Task: estimate the PBEsol result for Ti (P6/mmm).
Answer: volume 16.4 Å³ per atom
Experimentally, Ti (P63/mmc) has a volume of 17.64 Å³/atom (diffraction).

Q: What does PW91 give for tetragonal Cd₂Cl₆LiRb (P4/mmm) (external pressure of 3 GPa) (remark: doubtful)?
A: The orientationally averaged effective hole mass (harmonic average) is 0.703 m0.